Formula  Symmetry  Case  Method  Remark  Result  experimental value
hexagonal CaFeSi  P63/mmc  -  PBE  -  unit cell dimension a 3.973 Å; unit cell dimension c 25.64 Å  -
monoclinic Cd2ZnCl6  C2/m  (010) plane strained biaxially by +1.6%  PBE+D3(BJ)  -  unit cell dimension a 12.09 Å; unit-cell parameter b 3.717 Å; unit cell dimension c 10.61 Å; mass per unit volume 3.804 g/cm³; mean NN distance 2.559 Å; shortest center-to-vertex distance in the Cd coordination polyhedron 2.636 Å  -
tetragonal ordered Si0.75Ge0.25  P-4m2  -  PBE  -  unit cell dimension a 3.919 Å; unit cell dimension c 5.541 Å; mass per unit volume 3.062 g/cm³; mean NN distance 2.390 Å  -
monoclinic Sn5SbAs6  Cm  (100) plane strained biaxially by +1%  PBE  -  unit cell dimension a 7.260 Å; unit-cell parameter b 12.17 Å; unit cell dimension c 7.948 Å; mass per unit volume 6.090 g/cm³; mean NN distance 2.708 Å; shortest center-to-vertex distance in the Sb coordination polyhedron 2.688 Å  -
hexagonal ordered W0.5Mo0.5Co3  P-6m2  under 2.5 GPa pressure  PBEsol  -  unit cell dimension a 5.026 Å; unit cell dimension c 4.024 Å; mass per unit volume 11.95 g/cm³; mean NN distance 2.454 Å; shortest center-to-vertex distance in the W coordination polyhedron 2.509 Å; longest W bond length in the first coordination shell 2.513 Å  -
orthorhombic K5MnO4  Pmn21  -  PBE+U  -  unit cell dimension a 8.518 Å; unit-cell parameter b 6.920 Å; unit cell dimension c 6.703 Å  -
NiAs-type TiSb  -  -  PBEsol  -  unit cell dimension a 3.981 Å; unit cell dimension c 6.210 Å; mass per unit volume 6.610 g/cm³; mean NN distance 2.774 Å  a = 4.103, c = 6.284 Å (diffraction)
tetragonal TaRuCoAl  P4mm  -  PBEsol  -  unit cell dimension a 3.067 Å; unit cell dimension c 5.794 Å; mass per unit volume 11.21 g/cm³; mean NN distance 2.587 Å; shortest center-to-vertex distance in the Co coordination polyhedron 2.577 Å; longest Co bond length in the first coordination shell 3.067 Å  -
rhombohedral ordered Cd0.2Zn0.8Se0.6Te0.4  R3m  -  PBEsol  -  unit cell dimension a 4.156 Å; unit cell dimension c 51.45 Å; mass per unit volume 5.605 g/cm³; mean NN distance 2.509 Å  -
tetragonal Pb2HfSnO6  P4/mmm  -  PBE  -  unit cell dimension a 4.156 Å; unit cell dimension c 8.232 Å; mass per unit volume 9.433 g/cm³; mean NN distance 2.230 Å; shortest center-to-vertex distance in the O coordination polyhedron 2.035 Å; longest O bond length in the first coordination shell 2.081 Å  -
orthorhombic perovskite TiFeO3  -  (100) plane strained biaxially by +2%  PBEsol  not the ground state  unit cell dimension a 5.101 Å; unit-cell parameter b 7.551 Å; unit cell dimension c 5.200 Å; mass per unit volume 5.031 g/cm³; mean NN distance 1.972 Å; shortest center-to-vertex distance in the O coordination polyhedron 1.946 Å  unstrained TiFeO3 (ilmenite, R-3): density 4.7 g/cm³ (from specific gravity)
orthorhombic RbSmFeS3  Cmcm  -  PBE  -  unit cell dimension a 4.046 Å; unit-cell parameter b 14.97 Å; unit cell dimension c 10.70 Å  -
PtPdSi2  Pmc21  -1% uniaxial strain along [001]  r2SCAN  -  unit cell dimension a 3.548 Å; unit-cell parameter b 6.056 Å; unit cell dimension c 5.545 Å; mass per unit volume 9.969 g/cm³; mean NN distance 2.425 Å; shortest center-to-vertex distance in the Pd coordination polyhedron 2.444 Å  -
rhombohedral ordered PbSe0.5Te0.5  R-3m  (0001) plane strained biaxially by -0.5%  PBE  -  unit cell dimension a 4.488 Å; unit cell dimension c 22.21 Å; mass per unit volume 7.986 g/cm³; mean NN distance 3.152 Å; shortest center-to-vertex distance in the Se coordination polyhedron 3.118 Å; longest Se bond length in the first coordination shell 3.118 Å  -
spinel Mg2VO4  -  spin-polarized, FM  LDA  -  unit cell dimension a 8.241 Å; mass per unit volume 3.882 g/cm³; mean NN distance 1.872 Å  Mg2VO4 (spinel, Fd-3m): a = 8.386 Å, density 3.66 g/cm³ (X-ray density)
trigonal ordered In0.5Ga0.5N  P3m1  (11-20) plane strained biaxially by -1.5%  PBEsol  -  unit cell dimension a 3.327 Å; unit cell dimension c 16.26 Å; mass per unit volume 6.700 g/cm³; mean NN distance 2.001 Å; shortest center-to-vertex distance in the N coordination polyhedron 1.911 Å; longest N bond length in the first coordination shell 2.156 Å  -